Calculated properties

Compound & Symmetry & System & Functional & Remark & Result & observed \\
\hline
AlB$_{5}$P$_{6}$ & Amm2 & - & r2SCAN+rVV10 & - & V/N 17.4 Å³/atom & - \\
HfSnNO & R3m & - & DFT-PBEsol & - & V/N 15.7 Å³/atom & - \\
Mn$_{2}$AlC$_{2}$ (manganese aluminum carbide) & Cmmm & - & DFT-PBE & - & E$_{form}$ 0.41 eV/atom & - \\
ZrHf2TiO8 & C222 & - & DFT-PBE & - & V/N 13.6 Å³/atom & - \\
α-berlinite (AlPO$_{4}$) & - & +1.2% shear strain between [1-100] and [11-20] & HSE06@PBE & - & calculated minimum direct band gap 7.568 eV & - \\
BaAl2ZrO6 & R32 & at 12 GPa & DFT-PBE & - & ΔV/V -6.379 % & - \\
MnPd2Sb & Fm-3m & on the lattice of MnCo2Sb & rSCAN & - & net spin moment 1.00 Bohr magnetons per atom & unstrained MnPd2Sb (L21): saturation moment per atom = 1.1 μB (spontaneous magnetisation at 4.2 or 5 K) \\
In$_{7}$BAs$_{8}$ & Pmm2 & - & PET-OMAD-S (machine-learned potential) & - & G$_{H}$ 25.09 GPa; E$_{Hill}$ 65.71 GPa; VRH Poisson's ratio 0.309; Vickers hardness predicted by an empirical model 3.789 GPa; longitudinal wave speed c$_{L}$ in a polycrystal 4.024 km s⁻¹; transverse wave speed c$_{T}$ in a polycrystalline solid 2.114 km s⁻¹ & - \\
Cu$_{2}$CaO$_{2}$ (copper calcium oxide) & I4$_{1}$/amd & - & DFT-PBE & - & effective mass of electrons 0.26 m₀ & - \\
Co3S4 & Fd-3m & +1.5% biaxial strain in the (001) plane & MACE-MPA-0 (machine-learned potential) & - & V/N 14.5 Å³/atom & unstrained Co3S4 (Fd-3m): volume = 14.91 Å³/atom (diffraction) \\
Ni$_{2}$SeS & P$\bar{6}$m2 & - & DFT-PBE & - & V/N 14.5 Å³/atom & - \\
2H-SiC & P6$_{3}$mc & +0.75% shear strain between [1-100] and [0001] & DFT-PBE & - & effective mass of electrons 0.36 m₀ & unstrained SiC (α, P63mc): electron mass = 0.6 m_e (averaged effective mass) \\
intermetallic Nb$_{2}$CoNi & Pmmm & - & DFT (LDA) & - & N(E) within ~0.2 eV of E$_{F}$ 1.071 states/eV per atom; average Fermi velocity 3.663 10⁵ m/s & - \\
ZrSi2N4 & Cc & - & HSE06@PBE & - & calculated minimum direct band gap 3.255 eV & - \\
alpha-quartz SiO2 & P3221 & +2% uniaxial strain along [0001] & DFT-PBE & - & length of lattice vector a 5.018 angstrom; unit-cell parameter c 5.628 angstrom; ρ 2.439 g cm⁻³; mean NN distance 1.626 angstrom; minimum distance from O to its nearest neighbors 1.626 angstrom; longest O bond length in the first coordination shell 1.629 angstrom & unstrained SiO2 (quartz, P3121): a = 4.903, c = 5.393 Å, density = 2651 kg/m³ (single crystal, trigonal 32) \\
TaRhCo2 & P4/mmm & - & PET-OMat-S (machine-learned potential) & without LO-TO splitting & highest Γ-point phonon frequency 246 cm⁻¹ & - \\
CdZnO$_{2}$ (cadmium zinc oxide) & P3m1 & - & hybrid DFT (HSE06) & - & calculated band-gap energy 1.18 eV & - \\
CsLiSO & P3m1 & - & hybrid DFT (HSE06) & - & calculated minimum direct band gap 2.019 eV & - \\
InB$_{6}$Sb$_{7}$ & Fmm2 & - & PBE+D3(BJ) & - & E$_{form}$ 0.89 eV/atom & - \\
intermetallic NiW & Pmm2 & -1.5% biaxial strain in the (001) plane & PET-OMat-S (machine-learned potential) & - & strain-induced change in total energy 6.426 meV/atom; mean biaxial stress (tension positive) -5.117 GPa & - \\
rock salt PbTe & Fm$\bar{3}$m & -0.5% biaxial strain in the (001) plane & GFN1-xTB (tight binding) & - & V/N 29.9 Å³/atom & unstrained PbTe (Fm-3m): volume = 33.73 Å³/atom (diffraction) \\
Fe$_{4}$AsPCl$_{2}$ & P4mm & spins ferromagnetic & PBE+D3(BJ) & - & N(E) within ~0.4 eV of E$_{F}$ 0.614 states/eV per atom; spin polarization around the Fermi energy -5.90 %; largest on-site spin moment 2.299 μ_B & - \\
intermetallic Ni$_{2}$Cu$_{3}$ & C2/m & -4.5% biaxial strain in the (001) plane & EAM (force field) & - & strain-induced change in total energy 37.81 meV/atom; mean biaxial stress (tension positive) -12.27 GPa & - \\
VSiC$_{2}$ & P3m1 & - & SevenNet-0 (machine-learned potential) & - & bulk modulus 199 GPa & - \\
AlSb & F-43m & - & PET-MAD-S 1.6+D3(BJ) (machine-learned potential) & - & bulk modulus 52 GPa & bulk modulus = 58.2 GPa (zincblende) \\
In$_{2}$PI & P$\bar{6}$m2 & - & LDA (VWN) & doubtful & effective mass of electrons 1.56 m₀ & - \\
intermetallic Al$_{2}$HgSn & Cm & - & MACE-MPA-0 (machine-learned potential) & doubtful & G$_{H}$ 10.28 GPa; E$_{Hill}$ 29.02 GPa; VRH Poisson's ratio 0.411; longitudinal wave speed c$_{L}$ in a polycrystal 3.116 km s⁻¹; transverse wave speed c$_{T}$ in a polycrystalline solid 1.208 km s⁻¹; Θ$_{D}$ (elastic) 145.5 K & - \\
orthorhombic CdPbZr2S6 & Pmm2, No. 25 & - & PET-MAD-S 1.6 (machine-learned potential) & - & softest optical mode frequency at q = 0 (negative if unstable) -32.75 cm⁻¹ & - \\
Zn$_{2}$SnGeN$_{4}$ & Pc & - & DFT-PBE & - & hole effective mass (harmonic mean over directions) 0.286 m₀; G$_{H}$ 77.74 GPa; E$_{Hill}$ 198.1 GPa & - \\
Cd4S3Se & P3m1 & at 2 GPa & DFT-PBE & doubtful & static relative permittivity 9.9 & - \\
GeSi3O8 & C2/m & +2.4% biaxial strain in the (001) plane, other dimensions held & rigid-ion Morse (force field) & - & strain-induced change in total energy 22.01 meV/atom; mean biaxial stress (tension positive) 16.18 GPa & - \\
PdS$_{2}$ (palladium sulfide) & Pbca & +1.6% biaxial strain in the (010) plane & PBE+D3(BJ) & - & length of lattice vector a 5.598 angstrom; unit-cell parameter b 5.551 angstrom; unit-cell parameter c 7.231 angstrom; ρ 5.040 g cm⁻³; mean NN distance 2.166 angstrom; minimum distance from Pd to its nearest neighbors 2.331 angstrom & PdS2 (Pbca): a = 5.46, b = 5.541, c = 7.531 Å (powder, on the paper's own axes); unstrained PdS2 (Pbca): density = 4.91 g/cm³ \\